First-principles data

Crystal & Space group & System & Functional & Remark & ω$_{max}$(Γ) [cm⁻¹] & expt. \\
\hline
hexagonal NZr$_3$ & P6$_3$22, hexagonal & - & MACE-MPA-0 (machine-learned potential) & without LO-TO splitting & 458 & - \\
rhombohedral BeTe$_2$Zn & R3m, rhombohedral & under biaxial strain of +1.5% in the (0001) plane & PBEsol & without LO-TO splitting & 464 & - \\
trigonal ordered Cd$_{0.5}$Zn$_{0.5}$Se$_{0.5}$Te$_{0.5}$ & P3m1, trigonal & under biaxial strain of -3% in the (0001) plane & PET-MAD-S 1.6 (machine-learned potential) & without LO-TO splitting & 226 & - \\
cubic AlCoZnZr & F-43m, cubic & - & HISS & without LO-TO splitting & 283 & - \\
hexagonal Ba$_2$PbSiZn$_2$ & P-6m2, hexagonal & +0.75% shear, axes [1-100] and [11-20] & PET-OMat-S (machine-learned potential) & without LO-TO splitting & 203 & - \\
orthorhombic ordered PbSe$_{0.5}$Te$_{0.5}$ & Pmm2, orthorhombic & [010] axis strained uniaxially by +1.6% & PET-MAD-S 1.6 (machine-learned potential) & without LO-TO splitting & 88 & - \\
rhombohedral Sb & R-3m & +1.12% shear strain between [1-100] and [0001] & PBEsol & without LO-TO splitting & 140 & unstrained Sb (rhombohedral beta-phase (grey arsenic type), R-3m): highest zone-centre phonon 149.2 cm⁻¹ (Raman spectroscopy) \\
trigonal GaIn$_2$N$_3$ & P-3m1, trigonal & under biaxial strain of +1% in the (0001) plane & PBEsol & without LO-TO splitting & 544 & - \\
monoclinic Cl$_4$HgPbTl$_2$ & C2/m, monoclinic & -3% (100) biaxial strain, out-of-plane dimension fixed & r2SCAN & without LO-TO splitting & 210 & - \\
tetragonal Pd$_2$PtSi$_2$ & P4/mbm, tetragonal & - & PBEsol & without LO-TO splitting & 406 & - \\
rhombohedral IrKS$_2$ & R3m, rhombohedral & [0001] axis strained uniaxially by +1.5% & r2SCAN & without LO-TO splitting & 346 & - \\
orthorhombic As$_2$BaCaCd & Cmc2$_1$, orthorhombic & - & r2SCAN & without LO-TO splitting & 233 & - \\
Sc2Au2C & R-3m & - & PET-OMat-S (machine-learned potential) & without LO-TO splitting & 488 & - \\
rhombohedral As$_5$GaIn$_6$P$_2$ & R3m, rhombohedral & - & PET-OMAD-S (machine-learned potential) & without LO-TO splitting & 318 & - \\
infinite-layer CuO$_2$Sr & - & +1.6% (001) biaxial strain, out-of-plane dimension fixed & HSE06 & without LO-TO splitting & 456 & unstrained CuO2Sr (Cmcm): highest zone-centre phonon 580 cm⁻¹ (single crystal, polarized far-infrared reflectivity fit) \\
orthorhombic lutetium niobate (LuNbO$_4$) & Cmc2$_1$, orthorhombic & - & r2SCAN & without LO-TO splitting & 894 & - \\
orthorhombic Ga$_4$NP$_3$ & Amm2, orthorhombic & - & PBEsol & without LO-TO splitting & 492 & - \\
CuC2N3 & Cmcm & -1% biaxial strain in the (001) plane & HSE06+D3 & without LO-TO splitting & 2496 & unstrained CuC2N3 (Cmcm): highest zone-centre phonon 2294 cm⁻¹ (powder, Raman and infrared spectroscopy) \\
monoclinic Li$_3$PSSe$_3$ & Cm, monoclinic & - & optB88-vdW & without LO-TO splitting & 479 & - \\
tetragonal potassium bismuth tungstate (KBiW$_2$O$_8$) & I-4, tetragonal & - & MACE-MPA-0 (machine-learned potential) & without LO-TO splitting & 849 & - \\
trigonal HfI$_6$Ru & P-31m, trigonal & under biaxial strain of +0.75% in the (0001) plane & PET-MAD-S 1.6+D3(BJ) (machine-learned potential) & without LO-TO splitting & 197 & - \\
BaSr2CaSe4 & P2/m & -3% uniaxial strain along [100], other dimensions held & PBEsol & without LO-TO splitting & 193 & - \\
cubic Cu$_4$NbRu & F-43m, cubic & - & HSE06 & without LO-TO splitting & 385 & - \\
tetragonal AuGaGdZn$_2$ & I-4m2, tetragonal & - & SevenNet-l3i5 (machine-learned potential) & without LO-TO splitting & 229 & - \\